{"formula": "TaOF3", "sg": "I4/m", "xc": "r²SCAN+rVV10", "heat of formation [eV atom⁻¹]": -3.40}
{"formula": "BOF", "sg": "Pca21", "xc": "r2SCAN", "heat of formation [eV atom⁻¹]": -2.76, "measured": "B3O3F3 (phase not stated): formation enthalpy -2454 kJ/mol, or -2.826 eV/atom (298.15 K, solution calorimetry)"}
{"formula": "orthorhombic LiNb2N4", "sg": "Pmm2", "xc": "r2SCAN", "heat of formation [eV atom⁻¹]": -0.73}
{"formula": "rhombohedral Ni5Si2Te8", "sg": "R-3m", "xc": "r2SCAN", "heat of formation [eV atom⁻¹]": -0.24}
{"formula": "triclinic K2TlFe3O6", "sg": "P1", "xc": "r2SCAN", "heat of formation [eV atom⁻¹]": -1.59}
{"formula": "rhombohedral NaNbO3", "sg": "R-3c", "xc": "r2SCAN", "heat of formation [eV atom⁻¹]": -2.73, "measured": "NaNbO3 (orthorhombic, Pbcm): formation enthalpy -2.668 eV/atom (298 K)"}
{"formula": "CuPdPtS3", "sg": "P-4m2", "xc": "r2SCAN", "heat of formation [eV atom⁻¹]": -0.42}
{"formula": "orthorhombic LuAlO3", "sg": "Imma", "xc": "r2SCAN", "heat of formation [eV atom⁻¹]": -3.56}
{"formula": "orthorhombic Na2MgCl4", "sg": "Pbam", "xc": "r2SCAN", "heat of formation [eV atom⁻¹]": -2.12}
{"formula": "monoclinic CeAcF6", "sg": "P21/m", "xc": "PBEsol", "heat of formation [eV atom⁻¹]": -4.07}
{"formula": "hexagonal K2GeF6", "sg": "P63mc", "xc": "HSEsol", "heat of formation [eV atom⁻¹]": -2.90, "measured": "K2GeF6 (P-3m1): formation enthalpy -2603 kJ/mol (at 298 K, by solution calorimetry)"}
{"formula": "orthorhombic Ag4Al2Si3O10", "sg": "Pmm2", "xc": "r2SCAN", "heat of formation [eV atom⁻¹]": -2.21}
{"formula": "monoclinic Tl2PtI5Cl", "sg": "P21", "xc": "r²SCAN+rVV10", "heat of formation [eV atom⁻¹]": -0.54}
{"formula": "tetragonal Rb2PtI4Cl2", "sg": "I4/mmm", "xc": "r²SCAN+rVV10", "heat of formation [eV atom⁻¹]": -1.10}
{"formula": "CuMg9O10", "sg": "C2/m", "xc": "r2SCAN", "heat of formation [eV atom⁻¹]": -2.72}
{"formula": "tetragonal Ra2BiO4", "sg": "I4/mmm", "xc": "r2SCAN", "heat of formation [eV atom⁻¹]": -2.14}